Simulation summary

compound	space group	system	observed	method	remark	result
In$_{2}$Al$_{3}$P$_{2}$As$_{3}$	R3m	(11$\bar{2}$0) face, 4.1-Å-thick slab	-	SevenNet-l3i5 (machine-learned potential)	-	surface energy 0.5 J/m2
TaMo	Cmmm	(1 0 0) face, 9.6-Å-thick slab	-	GGA-PBE	-	work function 3.8 eV
KMgBi	P4/nmm	(100) surface, 9.7 Å film	bulk KMgBi (P4/nmm): band gap 0.02 eV (single crystal, 5.2 K, scanning tunnelling spectroscopy)	HSE06@PBE	-	computed smallest direct gap 0.989 eV
Li2O	Fm-3m	-	volume 8.18 Å³/atom (diffraction)	PET-OMat-S+D3(BJ) (machine-learned potential)	-	volume 8 Å³/atom
spinel tin(IV) nitride	-	neutral tin vacancy (V$_{Sn}$) (6-fold site), 28-atom supercell, Sn-rich conditions	-	GGA-PBE	-	formation energy 7.1 eV
InGaAlN3	P3m1	neutral H interstitial, 24-atom cell, from the pure elements	-	GGA-PBEsol	-	formation energy 1.7 eV
cubic Laves phase NbCr$_{2}$	-	-	-	r²SCAN+rVV10	doubtful	density of states within about 0.4 eV of the Fermi level 0.921 states/eV per atom
ordered GaP$_{0.5}$As$_{0.5}$	P3m1	(11$\bar{2}$0) face, 5.9-Å-thick slab	-	PBE0@PBE	-	ionization energy 6.2 eV
half-Heusler lithium zinc nitride	-	(1 1 0) face, 8.6-Å-thick slab	bulk LiZnN (F-43m): band gap 1.98 eV (photoacoustic spectroscopy)	PBE+D3(BJ)	-	computed band gap 0.7 eV
LaPd$_{2}$Sb$_{2}$	P4/nmm	palladium-site lithium (Li$_{Pd}$) (4-fold site), doped with 12.5% lithium	-	r²SCAN	doubtful: the average over energy may be far from the value at the Fermi level itself, and can even change the other way	density of states within about 0.4 eV of the Fermi level 0.376 states/eV per atom
ordered Si$_{2.5}$Ge$_{0.5}$N$_{4}$	Cc	-	-	mBJ	-	computed widest gap near the Fermi level 5.507 eV; computed gap between filled and empty levels 5.507 eV
LuScSi$_{2}$O$_{7}$	C2	neutral interstitial fluorine (F$_{i}$), supercell size: 33 atoms, reference: pure elements	-	GGA-PBEsol	doubtful: it includes the strain energy of another functional's geometry	formation energy -0.7 eV
Al$_{2}$GaPAs$_{2}$	Imm2	(1 0 0) face, 4.0-Å-thick slab	-	GGA-PBEsol	-	ionization energy 5.6 eV
ordered Ge$_{1.5}$Si$_{1.5}$N$_{4}$	P$\bar{6}$	nitrogen-site carbon (C$_{N}$) (next to 3 Ge), substituted fraction x = 1/16	-	GGA-PBEsol	-	lattice constant a 7.924 Å; lattice constant c 2.991 Å; mean distance from the doped site to its 3 nearest neighbours 1.896 Å; change in volume per atom 1.006 %
Al$_{2}$InGaAs$_{2}$Sb$_{2}$	Pmm2	-	-	PET-MAD-S 1.6 (machine-learned potential)	-	shear modulus (Hill average) 29.58 GPa; Young's modulus (Hill average) 75.32 GPa; highest zone-centre vibration of the computed cell 334.7 cm⁻¹; energy of mixing from In3GaAs2Sb2 and Al3GaAs2Sb2 in the Pmm2 structure 6.321 meV/atom; Poisson's ratio (Hill average) 0.273; Vickers hardness (empirical estimate) 4.466 GPa
InAl$_{2}$Sb$_{3}$	I$\bar{4}$m2	neutral indium vacancy (V$_{In}$), supercell size: 30 atoms, reference: pure elements	-	PET-MAD-S 1.6 (machine-learned potential)	-	formation energy 2.6 eV
VCoSi	F$\bar{4}$3m	neutral cobalt vacancy (Vac$_{Co}$), 24-atom simulation cell	-	r²SCAN	-	computed gap between filled and empty levels 0.000 eV
ordered Ga$_{0.4}$Al$_{0.6}$As	Cm	gallium-site germanium (Ge$_{Ga}$) (site 1 of 2), substituted fraction x = 1/6	-	r²SCAN	-	computed widest gap near the Fermi level 0.864 eV; computed gap between filled and empty levels 0.000 eV
Al$_{4}$PAs$_{2}$Sb	R3m	(11$\bar{2}$0) face, 10.2-Å-thick slab	-	GGA-PBEsol	-	mean distance to the nearest neighbour 2.436 Å; distance between the film's outermost nuclei 9.296 Å; shortest distance between two atoms 2.316 Å
magnesium tantalate	Pmn2$_{1}$	(0 1 0) face, 11.0-Å-thick slab	-	HSE06@PBE	-	ionization energy 8.4 eV
ordered Sn$_{0.25}$Ge$_{0.375}$Si$_{0.375}$	P3m1	-	-	GGA-PBEsol	-	formation energy 0.1 eV/atom
NaNbS2	P63/mmc	Mg substituting for Na, 1 in 8	-	revPBE	doubtful: it includes the strain energy of another functional's geometry	substitution energy 1.3 eV
2H-molybdenum diselenide	P6$_{3}$/mmc	neutral molybdenum vacancy (V$_{Mo}$), 24-atom supercell, Mo-rich conditions	-	SevenNet-l3i5+D3(BJ) (machine-learned potential)	-	formation energy 3.6 eV
SnSSe	P2$_{1}$/m	2D sheet, 2 ML	-	PBE+D3(BJ)	-	ionization energy 6.0 eV